| crystal | space group | system | functional | remark | result | observed |
|---|---|---|---|---|---|---|
| monoclinic TiZrGe₂Si₂ | C2 | - | DFT-PBEsol | - | average volume per atom 16 Å³ per atom | - |
| monoclinic Ge₂Sb₂S₅ | Cm | - | DFT (LDA) | - | average volume per atom 22 Å³ per atom | - |
| monoclinic SnGeC₂ | P2₁/m | - | DFT-PBE | - | density ρ 6.071 g/cm3; ⟨d_NN⟩ 1.830 Å; lattice parameter along the a axis 5.928 Å; cell parameter along the b axis 3.405 Å; c 6.161 Å; ∠(a, c) of the conventional cell 108.7 deg | - |
| rhombohedral AgNi₃Al₄ | R-3m | - | SevenNet-0 (machine-learned potential) | - | E_form -0.3 eV atom⁻¹ | - |
| trigonal MoWN₂ | P3m1 | neutral tungsten monovacancy (V_W) (site 2 of 2), 32-atom simulation cell, with respect to the elemental phases | DFT-PBEsol | - | energy of formation -0.8 eV | - |
| (110) tetragonal SnPb₄Se₅ surface | I4/mmm | slab thickness = 12.1 Å | DFT-PBEsol | - | ⟨d_NN⟩ 2.833 Å; distance between the top and bottom atomic planes of the slab 9.027 Å; shortest interatomic distance d_min 2.727 Å | - |
| TiVWN3 | Amm2 | (010) surface, 4.3 Å film | DFT-PBE | - | work function 4.1 eV | - |
| GeSi4C | Imm2 | neutral Si-on-Ge antisite, 30-atom cell | DFT-r2SCAN | - | density of states within about 0.4 eV of the Fermi energy 0.051 states/eV per atom | - |
| Cd4SeS2Te | Pm | - | DFT-PBE | - | average distance between S and its 4 nearest neighbours 2.613 Å; average distance between Se and its 4 nearest neighbours 2.684 Å | - |
| (11-20) wurtzite BN surface | - | slab thickness = 7.6 Å | DFT-PBEsol | - | ⟨d_NN⟩ 1.495 Å; distance between the top and bottom atomic planes of the slab 6.271 Å; shortest interatomic distance d_min 1.414 Å | - |
| (11-20) hexagonal In₃ScC₃ surface | P-6m2 | slab thickness = 9.5 Å | DFT-r2SCAN | - | ⟨d_NN⟩ 2.159 Å; distance between the top and bottom atomic planes of the slab 7.751 Å; shortest interatomic distance d_min 2.098 Å | - |
| monoclinic Nb₂LiNaBr₁₂ | Pc | - | PBE+D3(BJ) | - | bulk modulus B_0 13 GPa | - |
| Sn2Ge5Si5 | P3m1 | - | DFT-HSE06 | - | calculated gap between the highest occupied and lowest unoccupied levels 0.023 eV | - |
| hexagonal TiBaO₃ | P6₃/mmc | - | DFT-PBE | - | E_form -3.1 eV atom⁻¹ | TiBaO3 (P4mm): formation enthalpy = -1660 kJ/mol, or -3.441 eV/atom (298 K, Barin's thermochemical tables) |
| orthorhombic Ge₂N₂O | Cmc2₁ | - | PBE+D3(BJ) | doubtful: it includes the strain energy of another functional's geometry | E_form -0.5 eV atom⁻¹ | - |
| (100) orthorhombic WTa surface | Cmmm | slab thickness = 8.0 Å | DFT-PBEsol | - | surface formation energy 3.7 J m⁻² | - |
| orthorhombic BiAl₁₀InBa₁₀ | Pmm2 | - | MACE-MPA-0 (machine-learned potential) | - | G_Hill 18.22 GPa; Young's modulus E in the Hill approximation 45.38 GPa; polycrystalline Poisson's ratio ν (Hill average) 0.246 | - |
| (11-20) hexagonal RuMoN₂ surface | P6₃/mmc | slab thickness = 7.2 Å | DFT-PBE | - | work function 4.6 eV | - |
| trigonal GeSi₃ | P3m1 | substitutional gallium on the germanium site (Ga_Ge) (next to 1 Ge and 3 Si), sublattice concentration 1/9 | DFT-PBE | - | ΔE_sub 0.3 eV | - |
| (110) tetragonal Ti₂ZrN₃ surface | I4/mmm | slab thickness = 4.4 Å | DFT-r2SCAN | - | density of states within about 0.2 eV of the Fermi energy 0.502 states/eV per atom | - |
| TiWO5 | Pmn21 | (100) surface, 3.8 Å film | DFT-r2SCAN | - | surface formation energy 0.5 J m⁻² | - |
| Bi₂Sb₂Se₃Te₃ | - | neutral antimony monovacancy (V_Sb) (next to 1 Se and 5 Te) in a sheet, 20-atom simulation cell, with respect to the elemental phases | PET-OMat-S (machine-learned potential) | - | energy of formation 1.5 eV | - |
| orthorhombic LiBC₅ | Amm2 | neutral boron antisite on the carbon site (B_C) (site 1 of 3), cell size N_atoms = 28 | DFT-PBE | - | density of states within about 0.4 eV of the Fermi energy 0.075 states/eV per atom | - |
| GaAs | R-3m | - | DFT-r2SCAN | - | average volume per atom 23 Å³ per atom | GaAs (F-43m): volume = 22.59 Å³/atom (diffraction) |